Computed values

Q: What does DFT-HSE06 give for rock-salt CaO in Fm-3m?
A: The complexity factor of the electrons in HSE06 is 3.5, the electron mass in HSE06, in the lightest direction is 0.55 mₑ, the electron mass in HSE06, in the heaviest direction is 0.55 mₑ, the assured complexity factor of the electrons in HSE06 is 3.5, the assured density-of-states mass of the electrons in HSE06 is 1.28 mₑ and the least vertical distance from the electrons' band to the next, near its edge, in HSE06, up to 5 eV is 4.65 eV.

Task: estimate the r²SCAN+rVV10 result for ZnPb2CaTe2O12 in P-3.
Answer: density 6.96 g/cm³, energy above competing phases 50 meV/atom and cohesive energy 4.17 eV/atom

Q: What does DFT (LDA) give for In7Sc6BaTe14 in R-3 (compare: mixture)?
A: The volume in LDA is 29.02 Å³ per atom and the formation energy in LDA is -0.849 eV per atom.

Q: What does DFT-r2SCAN give for tetragonal LaVO4 in I41/amd?
A: The density is 4.62 g/cm³, the energy above competing phases is -172 meV/atom and the cohesive energy is 6.61 eV/atom.

Q: What does DFT-r2SCAN give for Nb2LiCO2 in P-3m1?
A: The shear modulus is 94 GPa and the Young's modulus is 237 GPa.

Task: estimate the DFT-r2SCAN result for the CuGeP14 (001) surface in P-1.
Answer: surface energy 0.25 J/m²

Task: estimate the DFT-r2SCAN result for the Ti3Zn2O8 (211) surface in P2_1/c.
Answer: surface energy 1.00 J/m²

Task: estimate the r²SCAN+rVV10 result for the (001) surface of MgAl2Te4 in I-42m.
Answer: surface energy 0.50 J/m²

Q: What does r²SCAN+rVV10 give for tetragonal CsN3?
A: The bulk modulus is 21 GPa.
Experimentally, CsN3 (I4/mcm) has a bulk modulus of 18 GPa (powder, 295 K, synchrotron XRD in a diamond anvil cell).

Task: estimate the DFT-r2SCAN result for the (10-11) surface of Ni9RuCu2 in P-3m1.
Answer: work function 4.71 eV

Q: What does DFT-HSE06 give for CuLi4NaSb2 in Cc?
A: The calculated band gap is 0.52 eV.

Task: estimate the DFT-r2SCAN result for the Zr3Sc2N6 (10-1) surface in C2/m.
Answer: surface energy 1.24 J/m²